Computed values

In the lab, CO2 (alpha-CO2 (cubic), Pa-3) shows a highest zone-centre phonon of 2344 cm⁻¹ (film, 65 K, infrared transmission spectroscopy). HSE06+D3 predicts that carbon dioxide-III (remark: without LO-TO splitting) has a highest Γ-point phonon frequency of 2453 cm^-1.
DFT (r2SCAN) gives hexagonal BaPdSe₃ [P6₃/mmc] a cell volume per atom of 26 Å^3/atom.
BEEF-vdW gives tetragonal Ba₂CoLiN [P4/mmm] (on the lattice of Ba2CoAgN) an elastic tensor component C33 of 184.1 GPa, an elastic tensor component C44 of 16.70 GPa, a maximum atom-resolved spin moment of 0.000 Bohr magnetons, a Poisson's ratio (Voigt–Reuss–Hill average) of 0.270, a vL (polycrystal) of 4.019 km/s and a polycrystalline transverse sound velocity of 2.254 km/s.
DFT (r2SCAN) predicts that monoclinic In₄PAsBiSb [Pm] has a ΔHf of -0.2 eV per atom.
PBEsol+D3(BJ) predicts that Mg2SeS [P-4m2] (-3% uniaxial strain along [100]) (remark: doubtful) has a direction-averaged hole mass mh (harmonic mean) of 0.565 mₑ.
r2SCAN+D3(BJ) predicts that orthorhombic CH₄N₂Te [P2₁2₁2] (at 0.5 GPa) has a direction-averaged hole mass mh (harmonic mean) of 0.837 mₑ.
Experimentally, Sc2O3 (Ia-3) has a band gap of 5.7 eV. DFT (r2SCAN) gives Sc2O3 [P63/mmc] a calculated minimum direct energy gap of 3.676 eV.
MACE-MPA-0 (machine-learned potential) gives rhombohedral CsAlS₂ [R3̄m] a G_VRH of 27.37 GPa, a VRH Young's modulus of 69.40 GPa, an elastic tensor component C11 of 80.50 GPa, an elastic tensor component C12 of 41.52 GPa, an elastic tensor component C13 of 20.88 GPa and an elastic tensor component C33 of 122.2 GPa.